NaCl-type MoN was studied in PBE, where its DOS near EF (about ±0.2 eV) equals 0.860 states/eV per atom. Within LDA, TiZrN2 (P-6m2, No. 187) (ε_biax = +0.75% in the (0001) plane) is found to have a cell volume per atom of 10 Å^3/atom. Co (Fm-3m, No. 225) was studied in TPSS, where its cell volume per atom equals 11 Å^3/atom. In experiments on it, the volume is 11.13 Å³/atom (291 K, diffraction). Within LDA, VTi3Si8 (Amm2, No. 38) (biaxially strained by -2.4% in the (001) plane, cell otherwise fixed) is found to have a DOS near EF (about ±0.4 eV) of 0.343 states/eV per atom, a strain energy of 22.82 meV atom⁻¹ and an average in-plane stress (tensile positive) of -12.03 GPa. Within MACE-MPA-0 (machine-learned potential), NiPt2IrSi4 (Pm, No. 6) is found to have a G_Hill of 78.69 GPa and an isotropic Young's modulus in the Voigt–Reuss–Hill (VRH) scheme of 206.4 GPa. L12 GaFe3 was studied in MACE-MPA-0 (machine-learned potential), where its G_Hill equals 46.78 GPa, its isotropic Young's modulus in the Voigt–Reuss–Hill (VRH) scheme equals 126.5 GPa, its c11 equals 161.7 GPa, its c12 equals 132.3 GPa, its c44 equals 96.29 GPa and its Poisson's ratio from the Hill-averaged bulk and shear moduli equals 0.352. Within PBEsol, NiPdCoMn (Pmmm, No. 47) (ε_biax = -0.5% in the (001) plane) is found to have a DOS near EF (about ±0.2 eV) of 1.283 states/eV per atom, a spin polarization near EF of -5.73 %, a largest atomic spin magnetic moment of 3.095 Bohr magnetons, a strain energy of 0.561 meV atom⁻¹ and an average in-plane stress (tensile positive) of -1.153 GPa. AlB7N8 (Pmm2, No. 25) was studied in LDA, where its calculated energy gap equals 2.1 eV. Within rSCAN, Ti7ZrSi8 (Pmmm, No. 47) is found to have a DOS near EF (about ±0.4 eV) of 0.508 states/eV per atom. Within PBE, AlRuBi2O6 (P4/mmm, No. 123) (keeping the Bi2RuFeO6 lattice) is found to have a DOS near EF (about ±0.2 eV) of 0.405 states/eV per atom. Within PBEsol, Ti3Sn (Fm-3m) is found to have a unit-cell parameter a of 6.517 Å, a density of 6.295 g/cm^3 and a mean nearest-neighbour distance of 2.822 Å. Measurements on Ti3Sn (P63/mmc) find a density of 6 g/cm³. CdCaO2 (P4/mmm, No. 123) was studied in PBE (remark: doubtful: the k-mesh, or the interpolation on it, may be too coarse), where its DOS near EF (about ±0.2 eV) equals 0.090 states/eV per atom. Zn2STe (P-4m2, No. 115) was studied in PBE, where its cell volume per atom equals 25 Å^3/atom. Ga4Mn (Im-3m, No. 229) was studied in PBE, where its unit-cell parameter a equals 5.611 Å, its density equals 6.276 g/cm^3 and its mean nearest-neighbour distance equals 2.430 Å. Measurements on it find a = 5.596 Å (cubic PtHg4 type, 300 K, powder X-ray diffraction). CdHgSSe (R3m) (-0.5% uniaxial strain along [0001]) was studied in PBEsol, where its unit-cell parameter a equals 4.244 Å, its c-axis length equals 20.62 Å, its density equals 6.569 g/cm^3, its mean nearest-neighbour distance equals 2.559 Å, its minimum first-shell distance around Se equals 2.616 Å and its maximum first-shell bond length around selenium equals 2.657 Å. TaLuO4 (P2_1/c, No. 14) was studied in SevenNet-0 (machine-learned potential), where its B0 equals 78 GPa.